r²SCAN predicts that the technetium rhodium silicide TcRhSi$_{2}$ in Fm$\bar{3}$m has a heat of formation of -0.61 eV per atom.
r²SCAN predicts that ordered InI$_{0.5}$Cl$_{0.5}$ in Amm2 has a heat of formation of -0.72 eV per atom.
r²SCAN gives the calcium osmium oxide CaOs$_{2}$O$_{6}$ in P$\bar{3}$1m a heat of formation of -1.61 eV per atom.
r²SCAN gives HfNiAl in P-62m a heat of formation of -0.67 eV per atom.
r²SCAN+rVV10 gives the barium manganese niobium oxide Ba$_{2}$MnNbO$_{6}$ in I4/mmm a heat of formation of -3.03 eV per atom.
r²SCAN+rVV10 gives LuCr3Se6 in C2/m a heat of formation of -1.15 eV per atom.
r²SCAN predicts that NaLiGeO$_{3}$ in C2 has a heat of formation of -2.00 eV per atom.
r²SCAN gives the europium palladium gold antimonide EuPd$_{2}$AuSb in P4/nmm a heat of formation of -0.68 eV per atom.
r²SCAN+U predicts that the potassium iron palladium fluoride KFePdF$_{6}$ in Pmma has a heat of formation of -2.34 eV per atom.
r²SCAN+U gives the iron molybdenum oxide FeMo$_{2}$O$_{7}$ in P6$_{3}$/m a heat of formation of -1.84 eV per atom.
r²SCAN predicts that the lithium barium indium oxide LiBa$_{2}$InO$_{4}$ in I$\bar{4}$ has a heat of formation of -2.26 eV per atom.
r²SCAN gives the potassium lithium phosphide KLi$_{2}$P in R$\bar{3}$m a heat of formation of -0.66 eV per atom.
r²SCAN predicts that the lithium neodymium ruthenium oxide LiNd$_{2}$RuO$_{6}$ in P2$_{1}$/c has a heat of formation of -2.67 eV per atom.
HSE predicts that cesium hexafluorotitanate(IV) in Fm$\bar{3}$m has a heat of formation of -3.42 eV per atom.
r²SCAN+rVV10 gives AsSeI in P2$_{1}$/c a heat of formation of -0.18 eV per atom.
r²SCANh gives caesium tellurite in P$\bar{3}$ a heat of formation of -1.60 eV per atom.
Measurements on KO2H3 (phase not stated) find a formation enthalpy of -179.6 kcal/mol (298 K). HSE06+D3 predicts that KO$_{2}$H$_{3}$ in P2$_{1}$/c has a heat of formation of -1.31 eV per atom.
r²SCAN predicts that Sn2SiS4 in Fd-3m has a heat of formation of -0.42 eV per atom.
r²SCAN predicts that the lithium iron oxide Li$_{2}$Fe$_{5}$O$_{8}$ in C2/m has a heat of formation of -1.70 eV per atom.
GGA-PBEsol gives Ra2LaBiO6 in R-3 a heat of formation of -2.39 eV per atom.
r²SCAN gives the cesium gold telluride CsAu$_{3}$Te$_{2}$ in P$\bar{3}$m1 a heat of formation of -0.45 eV per atom.
Experiment gives NaNO2 (Imm2) a formation enthalpy of -359 kJ/mol, or -0.9302 eV/atom (298 K, tabulated standard enthalpy). r²SCAN predicts that ferroelectric sodium nitrite has a heat of formation of -0.93 eV per atom.
r²SCAN predicts that vacancy-ordered double perovskite rubidium hexabromotellurate(IV) in Fm$\bar{3}$m has a heat of formation of -1.19 eV per atom.
r²SCAN+D4 predicts that As8S14 in P-1 has a heat of formation of -0.07 eV per atom.
r²SCAN predicts that NaAl(CO$_{3}$)$_{2}$ in R3 has a heat of formation of -2.06 eV per atom.
GGA-PBEsol predicts that the cesium rubidium potassium fluoride Cs$_{2}$Rb$_{2}$KF$_{5}$ in P4$_{2}$/m has a heat of formation of -2.65 eV per atom.
r²SCAN predicts that Mg3Au in P63/mmc has a heat of formation of -0.41 eV per atom.
r²SCAN gives the hafnium palladium antimonide Hf$_{6}$PdSb in Pm$\bar{3}$ a heat of formation of -0.30 eV per atom.
r²SCAN+rVV10 predicts that the rubidium vanadium oxide RbVO$_{2}$ in I$\bar{4}$2d has a heat of formation of -2.25 eV per atom.
r²SCAN predicts that the iridium copper hydride IrCu$_{3}$H$_{6}$ in R$\bar{3}$m has a heat of formation of 0.04 eV per atom.
r²SCAN+rVV10 predicts that the bismuth beryllium chloride BiBeCl$_{5}$ in Cmcm has a heat of formation of -1.36 eV per atom.
r²SCAN+U+rVV10 gives NiAl(OH)$_{6}$ in P1 a heat of formation of -1.45 eV per atom.